cesium hexaiodostannate(IV) (Cs2SnI6) (Fm-3m) by RPBE → theoretical band gap 0.65 eV
fluorite-type SrCl2 (Fm-3m) by DFT-r2SCAN → elastic constant C33 74.0 GPa, elastic constant C44 9.9 GPa, elastic constant C66 9.9 GPa; vs observed: C44 = 9.72 GPa (195 K, ultrasonic pulse echo)